Simulation summary

| Formula | Space group | Case | Theory | Mean atomic volume [Å3/atom] | measured |
|---|---|---|---|---|---|
| Zr3Pt4P4 | I-42m | - | r2SCAN | 19.4 | - |
| BaAgAl2 | R-3m | - | PET-OMat-S (machine-learned potential) | 27.3 | - |
| Cd3ZnSeTe3 | R3m | - | r2SCAN | 32.0 | - |
| Zr5Te4 | I4/m | -3% biaxial strain parallel to (001) | CHGNet 0.3.0 (machine-learned potential) | 25.2 | unstrained Zr5Te4 (I4/m): volume = 24.74 Å³/atom (293 K, diffraction) |
| LiCsSe | Cmcm | - | PBEsol | 37.6 | - |
| C7H7NO2S4 | P2_1/c | - | CHGNet 0.3.0+D3(BJ) (machine-learned potential) | 11.9 | volume = 11.97 Å³/atom (100 K, diffraction) |
| Cr4W4Ta | I4/mmm | at 12 GPa | PET-MAD-S 1.6 (machine-learned potential) | 13.5 | - |
| Nb4CN3 | Cmmm | - | r2SCAN | 10.9 | - |